DFT results

1. alpha-GeSe in Pnma: HSEsol calculated direct band gap 1.28 eV [expt.: smallest direct gap = 1.21 eV (orthorhombic layered, 300 K, photoreflectance)]
2. antifluorite lithium selenide in Fm-3m, No. 225: HSEsol calculated direct band gap 4.37 eV
3. wulfenite (lead molybdate) in I4₁/a, No. 88, at the r2SCAN geometry: G₀W₀@r2SCAN, plus r2SCAN's shift by spin-orbit coupling calculated direct band gap 4.37 eV
4. tetragonal spinel trimanganese tetraoxide: vdW-DF-cx calculated direct band gap 0.75 eV
5. P-phase sodium niobate: RPBE calculated direct band gap 2.57 eV [expt.: smallest direct gap = 4.45 eV (295 K, spectroscopic ellipsometry)]
6. GaAs (gallium arsenide): r2SCAN+rVV10 calculated direct band gap 1.03 eV [expt.: band gap = 1.43 eV (sphalerite, at Γ)]
7. Mn7SiO12 in I41/acd: r2SCAN0 calculated direct band gap 2.93 eV
8. B2 cesium bromide: HSEsol calculated direct band gap 5.63 eV [expt.: band gap = 7.3 eV]
9. Ag₃CuS₂ in I4₁/amd, No. 141: PBE0 calculated direct band gap 1.69 eV [expt.: band gap = 1.05 eV (room-temperature tetragonal, powder, 300 K, diffuse reflectance)]
10. AsISe in P2₁/c, No. 14, geometry optimized at the r²SCAN+rVV10 level: QSGW calculated direct band gap 2.63 eV
11. cristobalite-type boron phosphate, at the r2SCAN geometry: an optimally tuned hybrid calculated direct band gap 12.03 eV
12. SrSn2Se4 in Fdd2, on the r2SCAN+rVV10 structure: HLE17 (remark: it relaxed far from the starting structure) calculated direct band gap 1.66 eV
13. BaMnO₃ (barium manganite) in P6₃mc, No. 186: r2SCAN+U calculated direct band gap 2.75 eV
14. orthorhombic barium orthosilicate, at the r2SCAN geometry: QSGW calculated direct band gap 8.99 eV
15. O₂₁Pb₄Se₆V₂ in Fdd2, No. 43, at the r2SCAN geometry: PBE0 calculated direct band gap 4.36 eV
16. Cs2CuNbSe4 in Fddd: r2SCAN0 calculated direct band gap 3.82 eV
17. MgS (magnesium sulfide) in F-43m, No. 216, at the r2SCAN geometry: QSGW with the vertex calculated direct band gap 5.58 eV
18. rhombohedral cesium germanium trichloride, geometry optimized at the r²SCAN+rVV10 level: DD-RSH-CAM with spin-orbit coupling calculated direct band gap 3.18 eV
19. 1T-zirconium disulfide in P-3m1, No. 164, geometry optimized at the r²SCAN+rVV10 level: evGW0 calculated direct band gap 2.77 eV
20. AsK₃Nb₂Se₁₁ in Cc, No. 9, geometry optimized at the r²SCAN+rVV10 level: G₀W₀@r2SCAN, plus r2SCAN's shift by spin-orbit coupling calculated direct band gap 2.28 eV
21. α-lithium oxide: PBE0 calculated direct band gap 7.92 eV
22. m-lanthanum niobate: PBE0 calculated direct band gap 6.27 eV [expt.: band gap = 4.35 eV (monoclinic fergusonite, powder, UV-vis diffuse reflectance)]
23. CsTa3O6(SeO3)2 in P-3m1: DFT-HSE06 calculated direct band gap 4.21 eV
24. NaCl-type calcium telluride, geometry optimized at the r²SCAN+rVV10 level: HLE17 calculated direct band gap 3.18 eV
25. orthorhombic α-copper(I) thiocyanate: B3LYP calculated direct band gap 3.91 eV [expt.: CuSCN (rhombohedral beta-CuSCN, R3m): smallest direct gap = 3.84 eV (film, UV-vis absorption)]
26. BaCu₂GeS₄ in P3₁21, No. 152, at the r2SCAN geometry: B3LYP calculated direct band gap 2.65 eV [expt.: band gap = 2.49 eV (UV-vis diffuse reflectance)]
27. orpiment (arsenic(III) sulfide), geometry optimized at the r²SCAN+rVV10 level: G₀W₀@r2SCAN, plus r2SCAN's shift by spin-orbit coupling calculated direct band gap 3.21 eV [expt.: As2S3 (phase not stated): smallest direct gap = 2.9 eV (single crystal, 10 K, strong direct-transition edge, optical absorption)]
28. Bi₂O₂Se (bismuth oxyselenide) in I4/mmm, No. 139, at the r2SCAN geometry: HISS calculated direct band gap 2.50 eV
29. vacancy-ordered double perovskite cesium hexabromostannate, geometry optimized at the r²SCAN+rVV10 level: DD-RSH-CAM with spin-orbit coupling calculated direct band gap 3.70 eV
30. Tl2Te3 in Cc: B3LYP (remark: it relaxed far from the starting structure) calculated direct band gap 1.86 eV [expt.: Tl2Te3 (C2/c): band gap = 0.7 eV]
31. chalcopyrite CuGaSe2 in I-42d: AM05 calculated direct band gap 0.16 eV [expt.: band gap = 1.68 eV (chalcopyrite)]
32. LiSrAl3N4 in P-1, on the r2SCAN structure: QSGW calculated direct band gap 6.06 eV